## Mn2Rh3Sb (space group P-3m1), -3% biaxial strain in the (0001) plane
GGA-PBEsol results
strain normal to the (0001) plane: 2.951 %

## rhombohedral Al6BSb7 (space group #160)
r²SCAN results
formation energy: -0.08 eV/atom

## cubic AlCoCuMn (space group #216)
SevenNet-0 (machine-learned potential) results
remark: without LO-TO splitting
highest zone-center phonon: 257 cm-1

## BaCaSeTe (space group R3m)
DFT-LDA results
calculated band gap: 1.75 eV

## SnGeSSe (space group P2/m)
MACE-MPA-0 (machine-learned potential) results
volume: 23.9 Å³/atom

## orthorhombic NbSi2Zr3 (space group #63)
PET-OMAD-S (machine-learned potential) results
volume: 18.0 Å³/atom

## Bi2O2Te (space group I4/mmm), +1.6% biaxial strain in the (100) plane
PET-OMAD-S (machine-learned potential) results
energy relative to the unstrained cell: 3.559 meV/atom
mean in-plane stress, positive in tension: 1.600 GPa

## triclinic Al2As2Ga3InSb4 (space group #1), 43% unlike-species pairs, P1 ordering
GGA-PBEsol results
formation energy: -0.16 eV/atom

## cubic CoNi (space group #221)
GGA-PBEsol results
magnetic moment: 1.16 μB/atom
experiment: CoNi (alloy, Fm-3m): saturation moment per atom 1.235 μB (magnetic induction)

## orthorhombic Ge3Si3Sn4 (space group #44), ε_biax = -1.5% in the (001) plane
r²SCAN results
energy relative to the unstrained cell: 4.512 meV/atom
mean in-plane stress, positive in tension: -1.761 GPa

## trigonal Fe2GeRh3 (space group #164), using the Fe2Co3Ge cell parameters
GGA-PBEsol results
reflectance at 589 nm: 56.09 %
refractive index at 589 nm: 3.385
extinction coefficient at 589 nm: 3.407
refractive index at 193 nm: 1.561
extinction coefficient at 193 nm: 1.841

## trigonal MoN2Ta3 (space group #156), ε_biax = -1.5% in the (0001) plane
r²SCAN results
strain normal to the (0001) plane: 2.045 %